r2SCAN meta-GGA run on ZnLiBO₃ (Cc, No. 9) finished: magnetic moment = 0.0 μB per atom
r2SCAN+U run on spinel CoCr2O4 (Fd-3m) finished: magnetic moment = 0.4 μB per atom [measured: saturation moment per atom = 0.01143 μB (normal cubic spinel, single crystal, magnetometry)]
r2SCAN meta-GGA run on CaNi12B6 (R-3m) finished: magnetic moment = 0.0 μB per atom
r2SCAN meta-GGA run on SnCdNa₂ (P6₃/mmc, No. 194) finished: magnetic moment = 0.0 μB per atom
r2SCAN meta-GGA run on Ni7Pd3 (C2/m) finished: magnetic moment = 0.7 μB per atom
r2SCAN meta-GGA run on CdK₆F₈ (Fm-3m, No. 225) finished: magnetic moment = 0.0 μB per atom
r2SCAN+rVV10 run on SnCs₂O₂ (P-1, No. 2) finished: magnetic moment = 0.0 μB per atom
r2SCAN meta-GGA run on Ba₅OS₄ (R-3m, No. 166) finished: magnetic moment = 0.0 μB per atom
r2SCAN meta-GGA run on RhCaSr₃O₆ (R-3c, No. 167) finished: magnetic moment = 0.1 μB per atom
r2SCAN+rVV10 run on BaRb₂Cl₆ (P-1, No. 2) finished: magnetic moment = 0.0 μB per atom
r2SCAN+U run on Mn2O(PO4) (C2/c) finished: magnetic moment = 0.0 μB per atom
r2SCAN+U run on rutile nickelous fluoride (P4₂/mnm, No. 136) finished: magnetic moment = 0.0 μB per atom